Computed values

## rock-salt SnSe (Fm-3m)
BEEF-vdW results
V/N: 28.7 Å³/atom
lab value: volume = 27.27 Å³/atom (diffraction)

## PtRh$_2$Ir (I-4m2, tetragonal)
TM results
V/N: 14.1 Å³/atom

## Ga$_2$ZnPtBa (I-4m2, tetragonal)
DFT-HSE06 results
V/N: 22.1 Å³/atom

## δ-Ni$_3$Nb, +1.6% biaxial strain parallel to (010)
MS-PBEl results
V/N: 12.3 Å³/atom
lab value: unstrained Ni3Nb (Pmmn): volume = 12.44 Å³/atom (diffraction)

## Ta5Fe (P4/mmm), +1.2% biaxial strain in the (100) plane
r2SCAN+rVV10 results
V/N: 16.9 Å³/atom

## Nb3Ta2Mo2 (R-3m)
PET-OMAD-S (machine-learned potential) results
V/N: 16.9 Å³/atom

## IrW$_2$Ti (P4$_2$/mmc, tetragonal)
LAK results
V/N: 15.7 Å³/atom

## Ni$_2$CuCa$_2$ (Immm, orthorhombic)
DFT-PBEsol results
V/N: 17.8 Å³/atom